β-Ti3Au [Pm-3n, No. 223], -0.8% biaxial strain in the (001) plane by r2SCAN meta-GGA -> D_calc 8.681 g/cm3, ⟨dNN⟩ 2.603 Å, minimum first-shell distance around Ti 2.515 Å, longest center-to-vertex distance in the Ti coordination polyhedron 3.122 Å, relative change in the (001) interplanar spacing 0.540 %
Cr3S4-type triiron tetraselenide, no spin by r2SCAN meta-GGA (remark: doubtful: it includes the strain energy of another functional's geometry) -> ΔE relative to the FM-initialized calculation 321.9 meV per Fe atom
Sr2ZrSnO6 [P4/mmm, No. 123] by DFT (PBE) -> formation energy from the elements -2.7 eV per atom
Ag2PdSn [Pm, No. 6] by MACE-MPA-0 (machine-learned potential) -> modulus of rigidity (Hill average) 20.69 GPa, aggregate Young's modulus Y (VRH) 57.25 GPa
VZrS2Se2 [P-3m1], +3% biaxial strain in the (0001) plane, other dimensions held by PBE+D3(BJ) -> ⟨dNN⟩ 2.551 Å, minimum first-shell distance around V 2.437 Å, longest center-to-vertex distance in the V coordination polyhedron 2.437 Å
zirconium(IV) silicate (ZrSiO4) [F-43m, No. 216] by DFT (PBE) (remark: without LO-TO splitting) -> ω_max(Γ) 1032 cm-1 [measured: ZrSiO4 (zircon, tetragonal, I41/amd): highest zone-centre phonon = 1008 cm⁻¹ (Raman spectroscopy)]
Ti2CSn MAX phase, -0.8% biaxial strain in the (0001) plane by DFT (PBEsol) -> relative change in the (0001) interplanar spacing 0.464 %
IrCo5 [Amm2, No. 38], at 1.5 GPa by DFT (PBE) -> magnetization M 1.4 μB per atom
AlGa2N3 [P3m1, No. 156] by HSE06@PBE -> calculated minimum direct energy gap 3.631 eV [measured: AlGa2N3 (alloy, P63mc): band gap = 4.09 eV (film, photoluminescence peak)]
w-BN [P63mc] by AM05 -> calculated minimum direct energy gap 8.248 eV [measured: BN (hexagonal (layered), P63/mmc): smallest direct gap = 6.42 eV (film, 300 K, photocurrent excitation spectroscopy)]
Al3P2As [Imm2, No. 44] by DFT (PBE) -> hole effective mass (harmonic mean over directions) 0.315 m₀
aluminium antimonide (AlSb) [I-4m2, No. 119] by r2SCAN meta-GGA -> DOS within ~0.2 eV of EF 0.361 states/eV per atom, average electron speed at the Fermi level 12.07 10⁵ m/s, energy relative to zinc blende 370.1 meV/atom
orthorhombic barium metatitanate, +3% uniaxial strain along [010] by DFT (PBEsol) -> static dielectric constant ε0 57 [measured: unstrained BaTiO3 (orthorhombic perovskite, Amm2): static permittivity = 800 (213 to 268 K, approximate, below 100 MHz)]
cobalt monogermanide (CoGe) [P-3m1, No. 164] by rVV10 -> DOS within ~0.2 eV of EF 0.847 states/eV per atom, degree of spin polarisation around EF -45.72 %, largest single-site spin moment (m_max) 1.785 Bohr magnetons
Ca2TiSnO6 [Pmm2, No. 25] by DFT (PBEsol) -> conduction-band effective mass 1.75 m₀
SiGe [P-3m1, No. 164], +1.6% biaxial strain in the (11-20) plane by Tersoff (force field) -> atomic volume 22 Å^3/atom